orthorhombic Zn<sub>2</sub>CuAu (Pmmn), -0.8% biaxial strain in the (001) plane by HSEsol -> calculated energy band gap 0.00 eV
TiSi (Cmmm), +1.5% uniaxial strain along [001] by HSE06 -> calculated energy band gap 0.00 eV; vs measured: unstrained TiSi (Pnma): band gap 0 eV (metallic, no gap)
orthorhombic Ga<sub>3</sub>N<sub>2</sub>P (Cmc2<sub>1</sub>) by vdW-DF-C09 -> calculated energy band gap 1.82 eV
CaIrO3-type iron(III) oxide, -0.8% biaxial strain in the (001) plane by PBEsol -> calculated energy band gap 0.00 eV; vs measured: unstrained Fe2O3 (α, corundum type, R-3c): band gap 2.1 eV
orthorhombic aluminium selenide (Pna2<sub>1</sub>), at 3 GPa by HSE06 -> calculated energy band gap 1.77 eV; vs measured: Al2Se3 (α) at ambient pressure: band gap 3.1 eV
In8Al2As8BiSb (Pm) by r2SCAN+rVV10 -> calculated energy band gap 0.00 eV
cubic CsAsCl<sub>6</sub> (F-43m) by RS-DDH -> calculated energy band gap 4.58 eV
trigonal GaBiTeO<sub>6</sub> (P312) by SCAN+rVV10 -> calculated energy band gap 2.65 eV; vs measured: band gap 3.49 eV (298 K, UV-vis diffuse reflectance)
tetragonal cesium superoxide (I4/mmm), +1.2% biaxial strain in the (001) plane by PBEsol -> calculated energy band gap 0.00 eV
trigonal SnPbMgS<sub>3</sub> (P3m1) by rSCAN -> calculated energy band gap 0.34 eV
orthorhombic CdAgCuSiSe<sub>2</sub>Te<sub>2</sub> (Ama2) by B1WC -> calculated energy band gap 1.02 eV
orthorhombic GaCaNO (Pca2<sub>1</sub>) by HSE06 -> calculated energy band gap 3.05 eV
orthorhombic CoRu<sub>3</sub>Hf<sub>4</sub> (Pmmm), -1% biaxial strain in the (001) plane by PBEsol+DMFT -> calculated energy band gap 0.00 eV
trigonal CrNaTe<sub>2</sub> (P-3m1) by LDA -> calculated energy band gap 0.16 eV
cubic Au<sub>2</sub>Li (Fd-3m) by PBEsol -> calculated energy band gap 0.00 eV
orthorhombic Fe<sub>5</sub>Co (Amm2), +1.6% uniaxial strain along [100] by HSE06 -> calculated energy band gap 0.00 eV